Computed values

1. rutile MoO2 [P42/mnm]: rev-vdW-DF2 average volume per atom 11.5 Å³ per atom [lab value: volume = 11.02 Å³/atom (diffraction)]
2. trigonal Ga$_{3}$Al$_{3}$N$_{3}$As$_{2}$P [P31m, trigonal]: r²SCAN average volume per atom 16.2 Å³ per atom